In the lab, GaAl2N3 (alloy, P63mc) shows a band gap of 4.87 eV (film, optical transmittance and reflectance). GaAl2N3 (I-4m2) (at 6 GPa) was studied in DFT-PBEsol, where its theoretical E_gap equals 3.15 eV.
hexagonal Pt2B3 (P6_3/mmc, hexagonal) was studied in DFT-PBEsol, where its formation enthalpy equals 0.10 eV atom⁻¹.
Within PBEsol+D3(BJ), Ga5P4Sb (I-4m2) is found to have a harmonic average of the effective mass of holes over crystal directions of 0.182 m_e.
Within DFT-HSE06, orthorhombic Si2ZrTiO8 (Cmm2, orthorhombic) is found to have a theoretical lowest direct bandgap of 3.652 eV.
Within DFT-HSE06, orthorhombic Rb2AuCl (Cmcm, orthorhombic) is found to have a formation enthalpy of -1.14 eV atom⁻¹.
In6Al2N5As3 (Cm) was studied in DFT-r2SCAN (remark: without LO-TO splitting), where its highest Γ-point phonon frequency equals 663 cm⁻¹.
GeS2 (P41212) was studied in DFT-HSE06 (remark: without LO-TO splitting), where its highest Γ-point phonon frequency equals 444 cm⁻¹.
Within MACE-MPA-0 (machine-learned potential), tetragonal Y2AgGa (P4/mmm, tetragonal) is found to have a lowest q = 0 optical phonon frequency ν_opt (minus sign if imaginary) of 87.17 cm⁻¹.
tetragonal LiBSe2 (I-42d, tetragonal) (at 3 GPa) was studied in r²SCAN+D3(BJ), where its lowest q = 0 optical phonon frequency ν_opt (minus sign if imaginary) equals 95.20 cm⁻¹, its average high-frequency dielectric constant equals 5.905, its polarization-averaged long-wavelength refractive index equals 2.430 and its refractive index difference ne − no equals -0.003.
Within DFT-PBEsol, AgNiIn3 (P3m1) is found to have an average DOS within approximately ±0.2 eV of the Fermi level of 0.251 states/eV per atom, a Voigt–Reuss–Hill shear modulus of 34.92 GPa, a Hill Young's modulus EH of 92.34 GPa, a C11 of 122.6 GPa, a C12 of 75.21 GPa and a C13 of 49.76 GPa.
hexagonal vanadium ditelluride (VTe2) (P-6m2, hexagonal) (-1% biaxial strain in the (0001) plane) was studied in rVV10, where its largest local magnetic moment (spin contribution) equals 1.021 μB, its strain energy per atom equals 1.817 meV/atom and its ⟨σ∥⟩ (tension positive) equals -1.099 GPa.
Within PET-OMAD-S (machine-learned potential), rhombohedral LaPdGaSi (R3m, rhombohedral) (remark: without LO-TO splitting) is found to have a highest Γ-point phonon frequency of 293 cm⁻¹.